First-principles data

| compound | symmetry | case | measured | method | remark | result |
|---|---|---|---|---|---|---|
| TiVPt6 | P4/mmm | - | - | r²SCAN | - | volume 15.0 Å³/atom |
| CaGe2O5 | P-1 | As substituting for O (site 1 of 5), 1 in 20 | - | WC | doubtful: it includes the strain energy of another functional's geometry | substitution energy 6.25 eV |
| PbK2SeTe | P-1 | tin at the lead position, site fraction 1/6 | - | HSE | - | substitution energy 0.03 eV |
| LSO | P2_1/c | nickel at the silicon position, site fraction 1/4 | undoped Lu2SiO5 (C2/c): optical gap 6.6 eV (8 K) | r²SCAN | - | calculated widest gap near the Fermi level 3.008 eV; calculated gap between filled and empty levels 0.620 eV |
| In3Cu2 | P-3m1 | - | - | r2SCAN+D3(BJ) | - | density of states within about 0.4 eV of the Fermi level 0.326 states/eV per atom |
| Y5Ir2 | - | (001) film, about 7 Å thick, with Co for the outermost Ir | - | GGA-PBEsol | - | density of states within about 0.2 eV of the Fermi level 1.115 states/eV per atom |
| RbCl3 | R-3m | bromine at the chlorine position (4-fold site), site fraction 1/24 | - | HSE | - | calculated widest gap near the Fermi level 3.922 eV; calculated gap between filled and empty levels 3.922 eV |
| (0001)-oriented In4Rh3 surface | R-3m | 14.5 Å slab | - | r²SCAN | - | surface energy 1.08 J/m2 |
| Pt3ZrCa2Ge4 | P-4m2 | neutral vacancy on the platinum sublattice (8-fold site), calculated in a cell of 30 atoms | - | r²SCAN | - | mean outward shift of the defect site's first shell of neighbours 0.002 Å; largest shift of a host atom 0.047 Å |
| Cr2EuAs2 | Immm | nickel at the chromium position, site fraction 1/16 | - | GGA-PBEsol | - | density of states within about 0.4 eV of the Fermi level 1.486 states/eV per atom; spin polarisation near the Fermi level -1.30 %; net spin moment of the cell 2.969 μB; largest spin moment on one atom 6.757 μB |
| (010)-oriented HfY2MgO6 surface | P2_1/c | 11.3 Å slab | - | r2SCAN+D3(BJ) | - | ionization potential 6.12 eV |
| Fe2AlSi | P4/mmm | (110) surface, 3.9 Å film | - | r²SCAN | - | work function 4.45 eV |
| aluminum antimonide | P6_3/mmc | - | AlSb (zincblende, F-43m): bulk modulus 57 GPa (EDXD) | r²SCAN | - | bulk modulus 67 GPa |
| Y2CBr2 | R-3m | - | - | r2SCAN+D3(BJ)-ATM | - | electron effective mass 0.55 m_e |
| Y5Te | P4/mmm | (110) surface, 8.0 Å film | - | HSE | - | work function 2.95 eV |
| Co4Pt4Ni | I4/mmm | Ag substituting for Pt, 1 in 12 | - | r²SCAN | - | density of states within about 0.4 eV of the Fermi level 0.852 states/eV per atom; spin polarisation near the Fermi level -55.96 %; net spin moment of the cell 29.41 μB; largest spin moment on one atom 2.044 μB |
| beta-Sr2SiO4 | P21/c | Nb substituting for Si, 1 in 4 | - | r2SCAN+rVV10 | - | net spin moment of the cell 1 μB; largest spin moment on one atom 0.303 μB |
| (100)-oriented MnSrSb2 surface | P4/nmm | 4.4 Å slab | - | SCAN+rVV10 | not the ground state; doubtful: it includes the strain energy of another functional's geometry | surface energy 0.70 J/m2 |
| (100)-oriented CuNiSc surface | Cmcm | 3.9 Å slab | - | HSE | - | density of states within about 0.2 eV of the Fermi level 0.497 states/eV per atom |
| Nb2TiVO8 | Cmmm | - | - | SCAN | - | magnetic moment 0.24 μB/atom |
| VMg2Br6 | C2/m | - | - | PBEsol+DMFT | - | calculated band gap 2.94 eV |
| TiBe12 | C2/m | - | - | LAK | - | density of states within about 0.4 eV of the Fermi level 0.192 states/eV per atom |
| (110)-oriented MnMoV2 surface | F-43m | 10.4 Å slab | - | r²SCAN | - | work function 4.70 eV |
| V2ZnMg2O8 | C2/m | - | - | r²SCAN | - | formation energy -2.59 eV/atom |
| (100)-oriented Pt7Ti surface | I4/mmm | 3.9 Å slab | - | GGA-PBEsol | - | surface energy 2.40 J/m2 |
| Y2O2BrI | P4mm | freestanding sheet, 2-layer | - | HSE06+D3 | - | calculated band gap 4.50 eV |
| Bi2Se3O10 | C2/c | magnesium at the bismuth position, site fraction 1/4 | - | GGA-PBEsol | - | net spin moment of the cell 1 μB; largest spin moment on one atom 0.140 μB |
| CsPdBr3 | C2/c | - | - | GGA-PBEsol | doubtful | hole mass (harmonic mean over directions) 2.698 m_e |
| Mg8SiGe3 | Pm-3m | Sb substituting for Ge, 1 in 6 | - | HSE | - | calculated widest gap near the Fermi level 0.341 eV; calculated gap between filled and empty levels 0.000 eV |
| Fe2LiKCs4F12 | R-3m | manganese at the iron position, site fraction 1/4 | - | r²SCAN | - | substitution energy -0.86 eV |
| Bi3Hf2Sb3 | Cm | - | - | PET-OMat-S (machine-learned potential) | - | volume 26.9 Å³/atom |
| AlInLi2Se4 | I-42m | neutral vacancy on the lithium sublattice, 40-site supercell, all Δμ = 0 relative to the elemental phases | - | GGA-PBEsol | - | formation energy 3.12 eV |